Simulation summary

Al₄B₃P₃As₄ (R3m), +1.5% strain applied along the [0001] axis / MACE-MPA-0 (machine-learned potential) / volume 19 Å³/atom
iron(II) telluride (Cmcm) / PBEsol / density of states within about 0.4 eV of the Fermi level 1.249 states/eV per atom / largest spin moment on one atom 0.674 μB [measured: FeTe (P4/nmm): ordered moment = 2 μB (for Fe, approximate value, slight excess Fe, neutron diffraction)]
Sn₂C₃ (R3m), P = 2 GPa / r2SCAN / density of states within about 0.2 eV of the Fermi level 0.162 states/eV per atom
Ba₂GeTe₄ (P2₁/m) / r2SCAN / formation energy -1.2 eV/atom
Au2Pb (Fd-3m), -1.5% biaxial strain in the (001) plane / HSE06 / calculated band gap 0.0 eV [measured: unstrained Au2Pb (Fd-3m): band gap = 0 eV (a metal, no gap)]
CaCoRuGe2 (I-4m2), +2.4% uniaxial strain along [001] / r2SCAN / density of states within about 0.2 eV of the Fermi level 0.569 states/eV per atom / energy relative to the unstrained cell 3.208 meV/atom / uniaxial stress, positive in tension 2.510 GPa
Mg2RuIn (P63/mmc) / r2SCAN / formation energy -0.1 eV/atom
Sc₂Pr₂CaO₇ (I4/mmm) / MACE-MPA-0 (machine-learned potential) / formation energy -3.4 eV/atom
PtMoTi₂ (P4/mmm) / optB88-vdW (remark: doubtful: the k-mesh, or the interpolation on it, may be too coarse) / elastic constant C11 262.8 GPa / elastic constant C12 174.2 GPa
CoIr3 (Pm-3m), -1.2% biaxial strain in the (001) plane / PBEsol+DMFT / largest lasting moment of a d shell in the paramagnet 0.405 μB / largest instantaneous moment of a d shell 1.533 μB / mass enhancement of the quasiparticles 1.220
C₉H₁₁NS₃ (P1) / HSEsol / electron effective mass 3.04 m_e
Mn₃Ni₅ (I4/mmm) / PBEsol / lowest optical phonon at the zone centre (negative if imaginary) 85.74 cm⁻¹
CdCaPH (P6₃mc) / r2SCAN / formation energy -0.7 eV/atom
rock-salt mercuric selenide (Fm3̄m) / PBEsol / volume 23 Å³/atom [measured: HgSe (F-43m): volume = 28.07 Å³/atom (diffraction)]
Ga₆Ni₂Co₃Rh (I4/mmm) / r2SCAN (remark: doubtful) / magnetic moment 0.3 μB/atom
AlAg₂Ca₃ (P4/mmm) / HISS / calculated band gap 0.0 eV
AlNi₄W (F4̄3m) / r2SCAN (remark: doubtful) / shear modulus (Hill average) 97.22 GPa / Young's modulus (Hill average) 256.7 GPa / elastic constant C11 335.4 GPa / elastic constant C12 189.0 GPa / elastic constant C44 117.6 GPa / largest spin moment on one atom 0.282 μB
RuRbO₃ (R3̄m) / HSE06 / calculated band gap 0.0 eV
Al₃Te₂Se₂ (C2/m), (100) plane strained biaxially by +0.75% / PBEsol+D4 / density of states within about 0.2 eV of the Fermi level 0.215 states/eV per atom / energy relative to the unstrained cell 0.900 meV/atom / mean in-plane stress, positive in tension 0.837 GPa
Ni₅Mn (Imm2) / HSE06 (remark: not the ground state; doubtful: it includes the strain energy of another functional's geometry) / formation energy 0.0 eV/atom
NiRhMo₂ (Pmmn), (001) plane strained biaxially by +2.25% / r2SCAN / longest distance from Rh to its first shell of neighbours 2.792 Å / strain normal to the (001) plane -1.729 %
CuGe₂P₃ (Cc) / PET-MAD-S 1.6 (machine-learned potential) (remark: without LO-TO splitting) / highest zone-center phonon 360 cm-1
C4H6Se2 (P21/c) / HSE06+D3 / volume 13 Å³/atom
C₈H₁₈N₂O₄ (C2/m), P = 2 GPa / evGW0@r²SCAN / calculated band gap 8.4 eV
Al₂GaInBP₅ (Cm) / HSE06 / formation energy -0.4 eV/atom
MoNb₃As₆ (Cm), P = 12 GPa / PBEsol / volume 17 Å³/atom
Ni₅Mn₄ (I4/mmm) / r2SCAN (remark: not the ground state) / elastic constant C13 96.54 GPa / elastic constant C33 170.5 GPa / elastic constant C44 114.0 GPa / largest spin moment on one atom 3.715 μB / Poisson's ratio (Hill average) 0.272 / longitudinal speed of sound in a polycrystal 5.360 km/s
WSnS₂Se₂ (C2/m) / r²SCAN+rVV10 / formation energy -0.4 eV/atom
ZrTa₄CrB₆ (P2/m) / MACE-MPA-0 (machine-learned potential) / formation energy -0.5 eV/atom
Pb₂Co₂Ir₂ZrHf (P4̄m2) / HSE06 (remark: doubtful: it relaxed to a cell whose proportions differ from the given one's by over 8%) / formation energy -0.5 eV/atom
InAg₇ (Fmmm) / MACE-MPA-0 (machine-learned potential) / formation energy 0.0 eV/atom
Sc2PBi (P63/mmc) / optB88-vdW / formation energy -1.2 eV/atom